Simulation summary

1. ZrNa2TeO6 (space group R-3): MACE-MPA-0 (machine-learned potential) (remark: without LO-TO splitting) highest Γ-point phonon frequency 766 cm^-1
2. Sn3As4 (space group P-43m), under 1 GPa pressure: MACE-MPA-0+D3(BJ) (machine-learned potential) (remark: without LO-TO splitting) highest Γ-point phonon frequency 213 cm^-1
3. GaAg3Te4 (space group I-42m): PET-OMat-S (machine-learned potential) (remark: without LO-TO splitting) highest Γ-point phonon frequency 181 cm^-1
4. Fe2LaSrO5 (space group P4/mmm): DFT-PBEsol (remark: without LO-TO splitting) highest Γ-point phonon frequency 549 cm^-1
5. Al3Cu4 (space group I4/mmm): MACE-MPA-0 (machine-learned potential) (remark: without LO-TO splitting) highest Γ-point phonon frequency 331 cm^-1
6. CuAs3O8 (space group C2/m): MACE-MPA-0 (machine-learned potential) (remark: without LO-TO splitting) highest Γ-point phonon frequency 873 cm^-1
7. Sc4CPb2 (space group I4/mmm): PET-OMat-S (machine-learned potential) (remark: without LO-TO splitting) highest Γ-point phonon frequency 526 cm^-1
8. CuAg8 (space group P-3m1): SevenNet-l3i5 (machine-learned potential) (remark: without LO-TO splitting) highest Γ-point phonon frequency 187 cm^-1
9. HfS2 (space group P-3m1), lattice parameters set to HfSe2 values: optB88-vdW (remark: without LO-TO splitting) highest Γ-point phonon frequency 299 cm^-1 [lab value: unstrained HfS2 (P-3m1): highest zone-centre phonon = 336 cm⁻¹ (single crystal, Raman scattering)]
10. Hg4ZnS4Se (space group R3m): SevenNet-0 (machine-learned potential) (remark: without LO-TO splitting) highest Γ-point phonon frequency 278 cm^-1
11. CoPt3Pd4 (space group C2/m): EAM (force field) (remark: without LO-TO splitting) highest Γ-point phonon frequency 239 cm^-1
12. CrV2Ti (space group Immm): DFT-HSE06 (remark: without LO-TO splitting) highest Γ-point phonon frequency 283 cm^-1